DFT results

## AlNiGe [F-43m]
r²SCAN results
bulk elastic modulus: 135 GPa

## PtCo6Rh [P-6m2]
PET-OMat-S (machine-learned potential) results
bulk elastic modulus: 114 GPa

## strontium arsenide [R-3c]
PET-OMat-S (machine-learned potential) results
bulk elastic modulus: 30 GPa

## Mg2Cd2SSe3 [P3m1]
PBEsol results
bulk elastic modulus: 52 GPa

## BiPt16Sb [C2/m]
PBEsol results
bulk elastic modulus: 245 GPa

## Na2SiMoN4 [I-4]
PBEsol results
bulk elastic modulus: 80 GPa

## zircon-type lanthanum vanadate
PBEsol results
bulk elastic modulus: 116 GPa
lab value: LaVO4 (I41/amd): bulk modulus 93 GPa (nanostructure, high-pressure XRD)

## C12H4F4Cl2Se2 [P-1]
rVV10 results
remark: doubtful: the cell isn't fully relaxed
bulk elastic modulus: 18 GPa

## Hf2CuCeN4 [Cmcm]
PET-OMat-S (machine-learned potential) results
bulk elastic modulus: 199 GPa

## carbon dioxide [P4_2/mnm]
r²SCAN+D3(BJ) results
bulk elastic modulus: 9 GPa
lab value: CO2 (I, Pa-3): bulk modulus 6 GPa (high-pressure phase, zero-pressure value)

## Ni4Pt3Co [Imm2]
EAM (force field) results
bulk elastic modulus: 205 GPa

## IrVTa5Sb [Pmm2]
PBEsol results
bulk elastic modulus: 222 GPa